Calculated properties

## Pb2ZrTiO6 (lead zirconium titanium oxide) (I4/m), ε_biax = +1.5% in the (001) plane
MACE-MPA-0 (machine-learned potential) results
volume: 14 Å³/atom

## zinc-blende GeC (F-43m)
SCAN results
mean electron mass: 0.31 m_e

## AuNiPdSn (P3m1)
DFT (PBEsol) results
lattice constant a: 3.096 Å
lattice constant c: 7.974 Å
density: 12.06 g/cm³
mean distance to the nearest neighbour: 2.593 Å

## La2YAl3O9 (lanthanum yttrium aluminum oxide) (Cmmm), ε_biax = +3.6% in the (001) plane
DFT (PBE) results
longest distance from La to its first shell of neighbours: 2.832 Å
strain normal to the (001) plane: -2.393 %

## intermetallic Mg2PdAl (F-43m)
DFT (PBEsol) results
energy of formation: -0.4 eV/atom

## Al6Se5S, sheet, biaxially strained in plane by +2%
LAK results
ionization energy: 6.2 eV

## RbFeNb2O7 (rubidium iron niobium oxide) (Pmc2_1)
PBE+U results
energy of formation: -2.6 eV/atom

## BaSrTi2O6 (barium strontium titanium oxide) (P4/mmm)
DFT (PBEsol) results
calculated smallest direct gap: 2.005 eV
expt.: BaSrTi2O6 (alloy, Pm-3m): smallest direct gap 3.96 eV (film, optical transmittance)

## WNb (Pm-3m)
MACE-MPA-0 (machine-learned potential) results
volume: 17 Å³/atom

## intermetallic Ta3WMo2 (Amm2), uniaxial strain ε = -0.75% along [010]
EAM (force field) results
energy relative to the unstrained cell: 0.769 meV/atom
uniaxial stress, positive in tension: -1.967 GPa

## Ga3AlAs4 (gallium aluminum arsenide) (Cm), uniaxial strain ε = +4.5% along [001]
PET-OMat-S (machine-learned potential) results
volume: 24 Å³/atom

## ScIn2AlO6 (scandium indium aluminum oxide) (R3)
vdW-DF-C09 results
elastic Debye temperature: 531.2 K

## distorted inverse spinel VCuLiO4, -4.5% biaxial (010) strain at constant perpendicular cell length
MACE-MPA-0 (machine-learned potential) results
energy relative to the unstrained cell: 28.14 meV/atom
mean in-plane stress, positive in tension: -10.49 GPa

## GeSi15 (Amm2), ε_biax = +0.5% in the (010) plane
Tersoff (force field) results
energy relative to the unstrained cell: 0.579 meV/atom
mean in-plane stress, positive in tension: 0.942 GPa

## WReS6 (tungsten rhenium sulfide) (P4/mmm)
PET-MAD-S 1.6 (machine-learned potential) results
bulk modulus: 135 GPa

## GeSi2O6 (C2), -2% uniaxial strain along [100]
PET-MAD-S 1.6 (machine-learned potential) results
volume: 13 Å³/atom

## NbWTi2O8 (niobium tungsten titanium oxide) (Pm), ε_biax = +2.4% in the (100) plane
DFT (PBE) results
density of states within about 0.4 eV of the Fermi level: 0.482 states/eV per atom

## CuZnSn2O6 (copper zinc tin oxide) (R3), at a pressure of 16 GPa
DFT (PBE) results
lattice constant a: 5.252 Å
lattice constant c: 13.54 Å
density: 7.118 g/cm³
mean distance to the nearest neighbour: 2.000 Å
shortest distance from Sn to its first shell of neighbours: 2.017 Å
longest distance from Sn to its first shell of neighbours: 2.127 Å

## alpha-GaPO4 (P3121), -1% biaxial strain in the (0001) plane
HSE06@PBE results
calculated smallest direct gap: 6.473 eV
expt.: unstrained GaPO4 (P3121): band gap 7.1 eV

## CoGe2 (cobalt germanide) (Cmce), ε_biax = +0.5% in the (001) plane
DFT (PBEsol) results
lattice constant a: 10.82 Å
lattice constant b: 5.615 Å
lattice constant c: 5.570 Å
density: 8.013 g/cm³
mean distance to the nearest neighbour: 2.446 Å
shortest distance from Co to its first shell of neighbours: 2.443 Å
expt.: unstrained CoGe2 (face-centered orthorhombic): density 7.5 g/cm³

## Mo2S3 (molybdenum sulfide) (P2_1/m), ε_biax = +1.2% in the (100) plane
PET-OMat-S (machine-learned potential) results
energy relative to the unstrained cell: 2.424 meV/atom
mean in-plane stress, positive in tension: 1.875 GPa

## H2NiO2 (P-3m1)
r2SCAN+rVV10 results
remark: without LO-TO splitting
top optical phonon: 3753 cm-1
expt.: highest zone-centre phonon 3634 cm⁻¹ (powder, FTIR spectroscopy)

## beta-MoGe2, ε_biax = -0.5% in the (001) plane
DFT (PBEsol) results
lowest optical phonon at the zone centre (negative if imaginary): 197.5 cm⁻¹

## SnBaO2S (P4/mmm), at a pressure of 6 GPa
DFT-LDA results
volume: 17 Å³/atom